Simulation summary

1. In₅AlP₄As₂ (space group P3m1), +3% biaxial strain in the (11-20) plane: LDA calculated electronic band gap 0.00 eV
2. PbCa₂NP (space group P4/mmm): SevenNet-l3i5 (machine-learned potential) (remark: without LO-TO splitting) ω_max(Γ) 408 cm⁻¹
3. Co₂RhAl (space group P4/mmm): HSE enthalpy of formation -0.55 eV/atom
4. rock-salt SrO (space group Fm-3m): PET-OMat-S (machine-learned potential) Hill shear modulus 55.28 GPa, VRH Young's modulus 135.9 GPa, elastic constant C11 159.1 GPa, elastic constant C12 45.70 GPa, elastic constant C44 54.35 GPa, Poisson's ratio (Hill) 0.229 [measured: shear modulus = 58.72 GPa (rock salt, single crystal, 300 K, Hill average from single-crystal constants, ultrasonic pulse), Young's modulus = 146.9 GPa (240 K, Hill average of single-crystal elastic constants), C11 = 170 GPa (298 K), C12 = 47 GPa, C44 = 59.5 GPa (single crystal, 200 K), Poisson's ratio = 0.235 (isotropic average of measured elastic constants)]
5. Ni₄Cu₂InGa (space group I4/mmm): r²SCAN N(E) within ~0.2 eV of E_F 0.315 states/eV per atom
6. Zr3Sn (space group P63/mmc): PBEsol+SOC N(E) within ~0.2 eV of E_F 0.862 states/eV per atom
7. MgTi₃Cu₄ (space group R3̄m): vdW-DF-C09 N(E) within ~0.2 eV of E_F 0.906 states/eV per atom, electron spin polarization in an energy window around E_F 3.66 %, largest single-site spin moment (m_max) 0.758 μB
8. Cs5AuO2Se (space group P4/mmm), on the lattice of Cs5AuO2Te: r²SCAN (remark: doubtful) CBM effective mass 1.03 m_0
9. Co₅Ni₂Si₂Ge₂ (space group P3m1), +2% uniaxial strain along [11-20], other dimensions held: MACE-MPA-0 (machine-learned potential) energy relative to the unstrained structure 4.225 meV atom⁻¹, axial stress under uniaxial loading (tensile positive) 5.570 GPa
10. V₄Co₅Sb₅ (space group I4̄), +1% biaxial strain in the (100) plane: mBJ calculated E_g^dir 1.091 eV
11. In₄Pd₆SnPb (space group C2/m): PET-OMat-S (machine-learned potential) mean atomic volume 18.9 Å³ per atom
12. C₁₀H₆F₆N₂O₂ (space group P1̄): r2SCAN+D3(BJ) (remark: doubtful: it includes the strain energy of another functional's geometry) enthalpy of formation -0.75 eV/atom
13. HfTi2Cr2N5 (space group R-3m): PET-OMat-S (machine-learned potential) (remark: not the ground state; without LO-TO splitting) ω_max(Γ) 566 cm⁻¹
14. Bi2AlS4I (space group C2/m), +2% biaxial strain in the (001) plane, other dimensions held: r²SCAN average distance from each atom to its closest neighbor 2.624 angstrom, minimum distance from S to its nearest neighbors 2.348 angstrom, largest S–ligand distance in the first coordination shell 2.669 angstrom
15. La₂BiTe (space group Cmme), +1.5% biaxial strain in the (001) plane: PET-OMat-S (machine-learned potential) mean atomic volume 36.1 Å³ per atom
16. BaZrN₂ (space group P4/nmm), +3% uniaxial strain along [001]: PET-OMAD-S (machine-learned potential) energy relative to the unstrained structure 3.551 meV atom⁻¹, axial stress under uniaxial loading (tensile positive) 2.143 GPa